Computed values

According to DFT (r2SCAN), ZrFe<sub>4</sub>Au (F-43m) (-1.5% (001) biaxial strain, out-of-plane dimension fixed) has a near-Fermi-level density of states (DOS, window half-width ≈ 0.2 eV) of 0.413 states/eV per atom, a spin polarisation near the Fermi level of -16.85 %, a largest atomic spin magnetic moment of 2.607 μ_B, an energy relative to the unstrained structure of 7.325 meV/atom and a mean in-plane stress (negative in compression) of -5.903 GPa.
According to DFT (r2SCAN), Sc<sub>3</sub>Cu<sub>2</sub>Zn (P4/mmm) (uniaxially strained by -0.5% along [110]) has a near-Fermi-level density of states (DOS, window half-width ≈ 0.2 eV) of 0.628 states/eV per atom, an energy relative to the unstrained structure of 0.092 meV/atom and a σ (uniaxial, tension positive) of -0.618 GPa.
According to DFT-PBEsol, SrTiSb (I4/mmm) has a near-Fermi-level density of states (DOS, window half-width ≈ 0.2 eV) of 1.044 states/eV per atom, a modulus of rigidity (Hill average) of 28.07 GPa, an E<sub>VRH</sub> of 69.06 GPa, an elastic stiffness coefficient c<sub>11</sub> of 89.03 GPa, an elastic stiffness coefficient c<sub>12</sub> of 37.31 GPa and an elastic stiffness coefficient c<sub>13</sub> of 30.30 GPa.
At the DFT-PBEsol level, ordered Si<sub>0.5</sub>Ge<sub>0.125</sub>Sn<sub>0.375</sub> (Cmm2) (+4.5% (001) biaxial strain, out-of-plane dimension fixed) shows a near-Fermi-level density of states (DOS, window half-width ≈ 0.2 eV) of 0.051 states/eV per atom, an energy relative to the unstrained structure of 42.56 meV/atom and a mean in-plane stress (negative in compression) of 5.409 GPa.
According to hybrid DFT (HSE06), Rh7Co (Fm-3m) (remark: not the ground state) has a near-Fermi-level density of states (DOS, window half-width ≈ 0.2 eV) of 0.675 states/eV per atom, a spin polarisation near the Fermi level of 4.83 %, a modulus of rigidity (Hill average) of 153.1 GPa, an E<sub>VRH</sub> of 384.5 GPa, an elastic stiffness coefficient c<sub>11</sub> of 410.7 GPa and an elastic stiffness coefficient c<sub>12</sub> of 188.2 GPa.
Experiment gives ZrN (Fm-3m) a plasma energy of 7.66 eV (film, 295 K, Drude-Lorentz fit to published optical spectra) and a plasma energy of 7.35 eV (film, 295 K, Drude-Lorentz fit to published optical spectra). At the TM level, rocksalt zirconium nitride (Fm-3m) ((111)-plane biaxial strain: -1.5%) shows a near-Fermi-level density of states (DOS, window half-width ≈ 0.2 eV) of 0.325 states/eV per atom, a mean carrier speed at the Fermi energy of 10.05 10⁵ m/s, a ħω_p (directional average) of 8.692 eV, an ω<sub>p</sub> (basal plane) of 8.704 eV, a free-carrier plasma energy in the c direction of 8.666 eV and a direction-averaged ρλ of 6.852 10⁻¹⁶ Ω m².
At the TM level, Sr<sub>2</sub>LaNi (P4mm) (in the Ca<sub>2</sub>LaNi lattice) shows a near-Fermi-level density of states (DOS, window half-width ≈ 0.2 eV) of 0.901 states/eV per atom and a mean carrier speed at the Fermi energy of 2.503 10⁵ m/s.
At the hybrid DFT (HSE06) level, IrCuAl<sub>4</sub> (R-3m) shows a near-Fermi-level density of states (DOS, window half-width ≈ 0.2 eV) of 0.281 states/eV per atom, a modulus of rigidity (Hill average) of 44.06 GPa, an E<sub>VRH</sub> of 116.7 GPa, an elastic stiffness coefficient c<sub>11</sub> of 170.2 GPa, an elastic stiffness coefficient c<sub>12</sub> of 59.27 GPa and an elastic stiffness coefficient c<sub>13</sub> of 89.19 GPa.
At the DFT-PBEsol level, NbRu<sub>5</sub>Al<sub>4</sub> (P4/mmm) shows a near-Fermi-level density of states (DOS, window half-width ≈ 0.2 eV) of 0.620 states/eV per atom, a modulus of rigidity (Hill average) of 112.7 GPa, an E<sub>VRH</sub> of 289.5 GPa, an elastic stiffness coefficient c<sub>11</sub> of 360.2 GPa, an elastic stiffness coefficient c<sub>12</sub> of 150.7 GPa and an elastic stiffness coefficient c<sub>13</sub> of 155.5 GPa.
According to hybrid DFT (HSE06), V<sub>7</sub>Mo (I4/mmm) has a near-Fermi-level density of states (DOS, window half-width ≈ 0.2 eV) of 1.109 states/eV per atom.
According to DFT (r2SCAN), Zr3SSeTe4 (P3m1) (+1% biaxial strain in the (0001) plane) has a near-Fermi-level density of states (DOS, window half-width ≈ 0.2 eV) of 0.131 states/eV per atom.
According to DFT-PBEsol, aluminum diboride (P6/mmm) (uniaxially strained by -1% along [0001]) has a near-Fermi-level density of states (DOS, window half-width ≈ 0.2 eV) of 0.121 states/eV per atom, an energy relative to the unstrained structure of 1.306 meV/atom and a σ (uniaxial, tension positive) of -4.726 GPa.
According to WC, YScInAl (P4mm) has a near-Fermi-level density of states (DOS, window half-width ≈ 0.2 eV) of 0.530 states/eV per atom and a mean carrier speed at the Fermi energy of 3.429 10⁵ m/s.
At the r2SCAN+D3(BJ)-ATM level, MgHfAu<sub>2</sub>Si<sub>2</sub> (P-6m2) shows a near-Fermi-level density of states (DOS, window half-width ≈ 0.2 eV) of 0.207 states/eV per atom.
According to PBEsol+SOC, NbAg<sub>5</sub> (P4/mmm) has a near-Fermi-level density of states (DOS, window half-width ≈ 0.2 eV) of 0.538 states/eV per atom.
At the DFT-PBEsol level, ZrTi<sub>2</sub>Se<sub>6</sub> (R-3) shows a near-Fermi-level density of states (DOS, window half-width ≈ 0.2 eV) of 0.270 states/eV per atom.
According to DFT-PBEsol, MgCdPt2In2 (P-4m2) (+2% biaxial strain in the (001) plane, other dimensions held) has a near-Fermi-level density of states (DOS, window half-width ≈ 0.2 eV) of 0.422 states/eV per atom and a mean in-plane stress (negative in compression) of 3.784 GPa.
According to hybrid DFT (HSE06), Ba<sub>2</sub>Ir (P6<sub>3</sub>mc) has a near-Fermi-level density of states (DOS, window half-width ≈ 0.2 eV) of 0.580 states/eV per atom.
At the DFT-PBEsol level, Sc2HfN (Immm) (-1.2% biaxial strain in the (001) plane) shows a near-Fermi-level density of states (DOS, window half-width ≈ 0.2 eV) of 0.790 states/eV per atom, a mean carrier speed at the Fermi energy of 2.932 10⁵ m/s, an energy relative to the unstrained structure of 4.552 meV/atom and a mean in-plane stress (negative in compression) of -3.581 GPa.
According to DFT (LDA), GaAl<sub>3</sub>PSb<sub>3</sub> (R3m) has a near-Fermi-level density of states (DOS, window half-width ≈ 0.2 eV) of 0.040 states/eV per atom.
According to MGGAC, RuIr (P4/nmm) (on the lattice of RuNi) has a near-Fermi-level density of states (DOS, window half-width ≈ 0.2 eV) of 0.733 states/eV per atom and a mean carrier speed at the Fermi energy of 7.616 10⁵ m/s.
At the DFT (r2SCAN) level, Rh3CuAl4 (P4/mmm) shows a near-Fermi-level density of states (DOS, window half-width ≈ 0.2 eV) of 0.213 states/eV per atom.
According to DFT (r2SCAN), VGeBi (I4mm) has a near-Fermi-level density of states (DOS, window half-width ≈ 0.2 eV) of 0.838 states/eV per atom and a mean carrier speed at the Fermi energy of 3.745 10⁵ m/s.
At the DFT (LDA) level, Hf<sub>4</sub>Al<sub>3</sub> (P6/mmm) shows a near-Fermi-level density of states (DOS, window half-width ≈ 0.2 eV) of 0.447 states/eV per atom.